NbVCN in R3m (-1.6% biaxial strain parallel to (0001)) was studied in PBE, where its volume per atom equals 9.9 Å3/atom.

MoWS3Te in P3m1 (-3% biaxial strain parallel to (0001)) was studied in PBE+D3(BJ), where its volume per atom equals 17.8 Å3/atom.

Within PBEsol, ScBiFe2O6 in R3 is found to have a volume per atom of 11.0 Å3/atom.

TiO2 in Pnma was studied in PBEsol, where its volume per atom equals 16.5 Å3/atom. In experiments on TiO2 (P42/mnm), the volume is 10.41 Å³/atom (diffraction).

Heusler Co2FeGe in Fm-3m (at 10 GPa) was studied in CHGNet 0.3.0 (machine-learned potential), where its volume per atom equals 11.1 Å3/atom.

Within PBE+D3(BJ), CdMgTe2 in P-4m2 (ε_[001] = -2.4%, uniaxial) is found to have a volume per atom of 34.2 Å3/atom.

Within PBE, cubic barium stannate (optimized from Pm-3m input geometry) is found to have a volume per atom of 14.5 Å3/atom. Experiment gives BaSnO3 (Pm-3m) a volume of 13.87 Å³/atom (diffraction).

AgGaTe2 (silver gallium telluride) in I-42d was studied in PET-OMAD-S (machine-learned potential), where its volume per atom equals 30.0 Å3/atom. Measurements on it find a volume of 29.51 Å³/atom (diffraction).

PbGeSe3 in P3m1 (-3% biaxial strain parallel to (0001)) was studied in r2SCAN+rVV10 (remark: doubtful: it relaxed to a cell whose proportions differ from the given one's by over 8%), where its volume per atom equals 24.7 Å3/atom.

Al2Ga3ScN6 in Cm (ε_[100] = +1.5%, uniaxial) was studied in PBE, where its volume per atom equals 11.9 Å3/atom.

Pd3Pt3GeSi2 in P-62m (+3.6% biaxial strain parallel to (0001)) was studied in PBE, where its volume per atom equals 15.3 Å3/atom.

Within PBEsol, SnSi7 in R3 (-1.5% biaxial strain parallel to (11-20)) is found to have a volume per atom of 18.8 Å3/atom.

CuPt-ordered AlInP2 in R3m (ε_[11-20] = +0.75%, uniaxial) was studied in rev-vdW-DF2, where its volume per atom equals 23.5 Å3/atom.

SnAg in Pm-3m was studied in PBEsol, where its volume per atom equals 21.1 Å3/atom.

Within LDA, Al2O3 (alumina) in R3m (ε_[0001] = +0.8%, uniaxial) is found to have a volume per atom of 8.9 Å3/atom. Experimentally, unstrained Al2O3 (R-3c) has a volume of 8.48 Å³/atom (diffraction).

Within PBEsol, TaScSr2O6 in C2/c is found to have a volume per atom of 12.9 Å3/atom.

FeB-type titanium monosilicide (at 5 GPa) was studied in LDA, where its volume per atom equals 13.7 Å3/atom.

CrZrN2 in P4/mmm was studied in PBE, where its volume per atom equals 10.9 Å3/atom.

Sb2Se in P4/nmm was studied in PBE+D3(BJ), where its volume per atom equals 25.4 Å3/atom.

Within LDA, GaP (gallium phosphide) in P6_3/mmc (at 1.5 GPa) is found to have a volume per atom of 21.4 Å3/atom. In experiments on GaP (F-43m) at ambient pressure, the volume is 20.24 Å³/atom (diffraction).

Sn2Na6S7 in C2/c (-2.25% biaxial strain parallel to (100)) was studied in PET-OMAD-S (machine-learned potential), where its volume per atom equals 24.1 Å3/atom. Experiment gives unstrained Sn2Na6S7 (C2/c) a volume of 24.72 Å³/atom (diffraction).

GeSi2O6 in C2 (ε_[100] = +2.4%, uniaxial) was studied in PBE, where its volume per atom equals 13.9 Å3/atom.

β-quartz silica (ε_[1-100] = -1.5%, uniaxial) was studied in Tersoff (force field), where its volume per atom equals 14.2 Å3/atom. In experiments on unstrained SiO2 (P6222), the volume is 13.23 Å³/atom (diffraction).

Within PBE, WCrAl10 in P312 is found to have a volume per atom of 15.1 Å3/atom.